Simulation summary

Within GGA-PBEsol, VMn3 (space group Pm-3m) is found to have an E_form of 0.0 eV atom⁻¹.

Within HSE, SrHfPd2 (space group P4/mmm) is found to have a N(E) within ~0.2 eV of EF of 0.449 states/eV per atom, an average Fermi velocity of 5.246 10⁵ m/s, a Voigt–Reuss–Hill shear modulus of 32.61 GPa, an E_Hill of 85.79 GPa, an elastic stiffness c11 of 143.8 GPa and an elastic stiffness c12 of 56.00 GPa.

silicon carbide (space group Imm2) (under 5 GPa) was studied in r²SCAN, where its average volume per atom equals 11 A^3/atom. In experiments on SiC (24-layer polytype, R3m) at ambient pressure, the volume is 10.37 Å³/atom (diffraction).

W2Ag (space group Fmmm) was studied in r2SCAN-L, where its calculated Eg equals 0.0 eV.

HfSnSe2Te2 (space group C2/m) was studied in GGA-PBEsol, where its a-axis length equals 14.25 angstrom, its cell length b equals 3.813 angstrom, its c-axis length equals 7.111 angstrom, its theoretical density equals 7.031 g/cm³, its mean NN distance equals 2.777 angstrom and its angle β between the conventional lattice vectors a and c equals 119.7 °.

Cd4STe3 (space group Amm2) was studied in r²SCAN, where its lowest optical-branch frequency at the BZ center (negative for an imaginary mode) equals 27.71 cm^-1.

Within RPA@r2SCAN, GaBNP (space group P3m1) is found to have an E_form of -0.1 eV atom⁻¹.

Within r²SCAN, KSrPdAg (space group Amm2) is found to have an average volume per atom of 30 A^3/atom.

Rb4AlGa3Si2Ge2 (space group Imm2) (+2.4% uniaxial strain along [001]) was studied in HSE, where its calculated direct band gap equals 0.615 eV.

GdLaON (space group P2/m) was studied in GGA-PBEsol, where its E_form equals -2.3 eV atom⁻¹.

KC2S2 (space group I4/mmm) was studied in PET-MAD-S 1.6 (machine-learned potential), where its K0 equals 13 GPa.

Within r²SCAN, lutetium titanate (space group C2/m) (-1.5% [001] uniaxial strain) is found to have a lowest optical-branch frequency at the BZ center (negative for an imaginary mode) of 103.3 cm^-1.